tetragonal ordered Cd0.6Zn0.4Te (I-4m2) | r2SCAN meta-GGA | calculated lowest direct band-gap energy E_dir 1.297 eV [expt.: Cd0.6Zn0.4Te (alloy, F-43m): band gap = 1.84 eV (film, 4.5 K, exciton photoluminescence plus binding energy)]
rhombohedral MgCd3S2Se2 (R3m) | r2SCAN meta-GGA | calculated lowest direct band-gap energy E_dir 1.372 eV
orthorhombic CsRbLi2Hg2Se4 (Cmm2), in the unit cell of CsRbLi2Hg2Te4 | HSE06 hybrid DFT | calculated lowest direct band-gap energy E_dir 2.802 eV
PdP2 (C2/c), -2.4% uniaxial strain along [001] | DFT (PBEsol) | calculated lowest direct band-gap energy E_dir 0.587 eV
triclinic Ge3Se4O2 (P1), (010)-plane biaxial strain: +2.4% | DFT (PBEsol) | calculated lowest direct band-gap energy E_dir 1.353 eV
orthorhombic Li2GeSe3 (Imm2), (001)-plane biaxial strain: -1% | r2SCAN meta-GGA | calculated lowest direct band-gap energy E_dir 1.026 eV
layered hexagonal MgMoN2, (10-10)-plane biaxial strain: -3% | HSE06 hybrid DFT | calculated lowest direct band-gap energy E_dir 2.086 eV
tetragonal zinc cyanamide (I-42d) | HSE06 hybrid DFT | calculated lowest direct band-gap energy E_dir 5.312 eV
Sc5YN6 (P-3m1) | r2SCAN meta-GGA | calculated lowest direct band-gap energy E_dir 1.199 eV
InGa4As5 (I-4m2), on the lattice of InGa4P5 | evGW@r2SCAN | calculated lowest direct band-gap energy E_dir 1.913 eV [expt.: Ga0.8In0.2As (alloy, F-43m): band gap = 1.13 eV (film, 300 K, direct; epitaxial single crystal on (100) GaAs, n = 1e17-1e18 cm-3, electroreflectance)]
monoclinic NaC2S2 (C2/m) | DD-RSH-CAM | calculated lowest direct band-gap energy E_dir 2.874 eV
triclinic HfZrTiTeS5 (P1) | optB88-vdW | calculated lowest direct band-gap energy E_dir 0.716 eV
Cd2Zn4S3Se3 (P3m1), +1% biaxial strain in the (10-10) plane | HSE06 hybrid DFT | calculated lowest direct band-gap energy E_dir 1.617 eV | strain energy 1.558 meV per atom | mean in-plane stress σ∥ (positive = tensile) 1.064 GPa
triclinic GaPS2TeSe (P1) | B3LYP | calculated lowest direct band-gap energy E_dir 2.979 eV
trigonal lithium barium calcium antimonide Li2BaCaSb2 (P-3m1), in the unit cell of Li2BaCaAs2 | r2SCANh | calculated lowest direct band-gap energy E_dir 1.138 eV
triclinic Ag2GaBSSe3 (P1), (001)-plane biaxial strain: +1% | PBEsol+D3(BJ) | calculated lowest direct band-gap energy E_dir 1.251 eV